Mn3Fe9O16 (Pmm2) / PBE+U / atomic volume: 11.5 Å³ per atom
GeBi2Ga2Te7 (P3m1), pressurized to 1.5 GPa / r2SCAN+rVV10 / atomic volume: 29.0 Å³ per atom
MgMnGe (P4/nmm) / DFT (PBE) / atomic volume: 16.4 Å³ per atom [experiment: volume = 17.14 Å³/atom (diffraction)]
CrMnB8 (C2/m), +2.4% uniaxial strain along [100] / DFT (PBE) / atomic volume: 7.5 Å³ per atom
Nb2VN3 (P-6m2) / DFT-LDA / atomic volume: 9.8 Å³ per atom
HfTiO4 (Pc) / MACE-MPA-0 (machine-learned potential) / atomic volume: 11.1 Å³ per atom
NbAg (Pmma) / DFT (PBEsol) / atomic volume: 16.9 Å³ per atom
FePtNi3 (I4mm), (001) in-plane biaxial strain of -1% / DFT (PBE) / atomic volume: 12.1 Å³ per atom
CaSnTi2O6 (Amm2) / DFT (PBE) / atomic volume: 13.3 Å³ per atom
Au4Si3 (R-3m) / PBE+D3(BJ) / atomic volume: 17.4 Å³ per atom
BaPd2SbBi (Pmm2) / SevenNet-0 (machine-learned potential) / atomic volume: 26.2 Å³ per atom
TiGe (Fm-3m) / DFT (PBE) / atomic volume: 17.5 Å³ per atom
Fe2MnNi (P2/m) / DFT (PBE) (remark: not the ground state) / atomic volume: 10.9 Å³ per atom
C15 TaV2, +1% uniaxial strain parallel to [001] / DFT (PBEsol) / atomic volume: 14.6 Å³ per atom [experiment: unstrained TaV2 (Fd-3m): volume = 15.29 Å³/atom (diffraction)]
GeSb2Se2Te2 (I-4m2) / DFT (PBE) / atomic volume: 30.0 Å³ per atom
ordered Ge0.25Si0.75O2 (C2/m), (001) in-plane biaxial strain of -0.5% / DFT (PBEsol) / atomic volume: 8.2 Å³ per atom
Si7Ge3Sn4 (Imm2), +0.5% uniaxial strain parallel to [010] / r2SCAN meta-GGA / atomic volume: 24.5 Å³ per atom
GeZnSSe (Amm2) / DFT-LDA / atomic volume: 19.0 Å³ per atom
RuNi2Al6 (P-3m1) / DFT (PBE) / atomic volume: 15.9 Å³ per atom
HfCo2 (Fd-3m) / PET-OMat-S (machine-learned potential) / atomic volume: 13.5 Å³ per atom [experiment: volume = 13.68 Å³/atom (diffraction)]
ScMn2NbO6 (R3) / PBE+U / atomic volume: 12.1 Å³ per atom
ordered In0.25Al0.75N (P3m1) / r2SCAN+D3(BJ)-ATM / atomic volume: 11.5 Å³ per atom
hexagonal YAlO3 / DFT (PBE) / atomic volume: 12.0 Å³ per atom [experiment: volume = 12.34 Å³/atom (diffraction)]
ordered In0.75Ga0.25P (Amm2), (001) in-plane biaxial strain of -0.75% / DFT-LDA / atomic volume: 23.4 Å³ per atom